trigonal Y₃P₂Bi (space group P3̄m1), at 1 GPa by WC => computed bandgap energy 0.00 eV
trigonal TaWS₃Se (space group P3m1) by HSE06+D3(BJ) => computed bandgap energy 0.00 eV
tetragonal MgAg₂SiSe₄ (space group I4̄2m) by mBEEF => computed bandgap energy 1.44 eV
MnVSe3 (space group P21/m), +1.5% biaxial strain in the (001) plane by HSE06 => computed bandgap energy 0.00 eV
orthorhombic GaSc₂N₃ (space group Cmcm), Cmcm order with 44% unlike pairs by HSE06 => computed bandgap energy 2.22 eV
rhombohedral Sc₃Ti₅N₈ (space group R3̄m) by N12 => computed bandgap energy 0.00 eV
orthorhombic V₅Ir (space group Cmmm) by vdW-DF-C09 => computed bandgap energy 0.00 eV
monoclinic Ga₃B₃P₂Sb₄ (space group Cm) by HSE06 => computed bandgap energy 0.64 eV
monoclinic C₆H₃F₃ (space group C2/c), at 6 GPa by mBEEF => computed bandgap energy 4.49 eV
ZrPt4Se8Te2 (space group P3m1) by rVV10 => computed bandgap energy 0.00 eV
rhombohedral In₃Al₄P₄As₃ (space group R3m) by HSE06 => computed bandgap energy 1.40 eV
monoclinic Y₃Lu₃Ta₂O₁₄ (space group C2), +2.4% shear strain between [010] and [001] by PBEsol => computed bandgap energy 3.35 eV
Au4Ga3Sb3 (space group P3m1) by HSE06 => computed bandgap energy 0.00 eV
NaLi2LaBi2 (space group P-3m1) by GW (G0W0 from HSE06) => computed bandgap energy 0.46 eV
orthorhombic ScSeF (space group Pmmn) by HSE06+D3 => computed bandgap energy 1.88 eV
rhombohedral Hg₆Cu (space group R3̄m) by HSE06 => computed bandgap energy 0.00 eV
Au5AgSb (space group P4/mmm), -3% biaxial strain in the (100) plane by rSCAN => computed bandgap energy 0.00 eV
monoclinic Tl₂SnF₂Cl₄ (space group C2/m), -2% biaxial strain in the (001) plane by HSE06 => computed bandgap energy 3.87 eV
MgSn2Br6 (space group C2/m) by HLE17 => computed bandgap energy 3.39 eV
monoclinic Ta₈NbV₅ (space group Pm), -3% uniaxial strain along [100], other dimensions held by PBEsol => computed bandgap energy 0.00 eV
orthorhombic Ag₂GeS₃ (space group Cmc2₁), +2.4% biaxial strain in the (100) plane, other dimensions held by HSE06 => computed bandgap energy 1.60 eV; vs observed: unstrained Ag2GeS3 (Cmc21): band gap 2.04 eV (powder, UV-vis diffuse reflectance)
PtSSe (space group P3m1), at 6 GPa by LDA => computed bandgap energy 0.00 eV
rhombohedral Ga₂Se₂Te (space group R3m), on the lattice of Sb2Se2Te by HSE06 => computed bandgap energy 0.00 eV
trigonal HfZr₂SSe₅ (space group P3m1) by HSE12 => computed bandgap energy 1.28 eV